compound	space group	theory	remark	result	lab value
orthorhombic GeS2	Fdd2	RPBE	it relaxed far from the starting structure	unit-cell edge length a 11.081 angstrom; lattice parameter b 23.443 angstrom; c-axis length 8.823 angstrom	a = 11.66, b = 22.34, c = 6.86 Å (diffraction, on the paper's own axes)
BaCuSF	P4/nmm	MS2	-	volume per atom 18.8 Å3/atom	-
PbAlO(BO3)	Pnma	HSE06+D3	-	rigidity modulus μ of the isotropic aggregate 57.1 GPa; polycrystalline Young's modulus E 143 GPa; isotropic Poisson's ratio 0.251; elastic tensor component C11 97.4 GPa; elastic tensor component C12 41.5 GPa; elastic tensor component C13 94.0 GPa	-
zinc telluride	-	HSE06+D3	-	calculated band gap 2.42 eV	band gap = 2.25 eV (zinc blende)
calcium oxide	-	revTPSS	-	calculated band gap 3.72 eV	band gap = 6.9 eV (rocksalt)
half-Heusler MnNiSb	-	r2SCAN+rVV10	-	formation enthalpy -0.38 eV per atom	-
EuZn2P2	P-3m1	AM05	-	formation enthalpy -0.74 eV per atom	-
yttrium orthoaluminate perovskite	-	r2SCANh	-	unit-cell edge length a 5.313 angstrom; lattice parameter b 7.358 angstrom; c-axis length 5.169 angstrom	a = 3.68 Å (perovskite, pseudocubic one-formula cell, on the paper's own axes)
Tl2Hg3Se4	C2/c	DFT-LDA	-	volume per atom 25.6 Å3/atom	volume = 27.26 Å³/atom (293 K, diffraction)
paraelectric SbSI	Pnma	HSE06+D3	-	formation enthalpy -0.36 eV per atom	SbSI (phase not stated): formation enthalpy = -25.4 kcal/mol (vapour pressure measurement)
Na2Ti6O13	C2/m	HSE06+D3	-	unit-cell edge length a 14.884 angstrom; lattice parameter b 3.698 angstrom; c-axis length 9.107 angstrom; unit-cell angle β 98.77 degrees	-
rhombohedral Bi2Te3	R-3m	BEEF-vdW	-	formation enthalpy -0.23 eV per atom	formation enthalpy = -17.9 kcal/mol (298 K, EMF)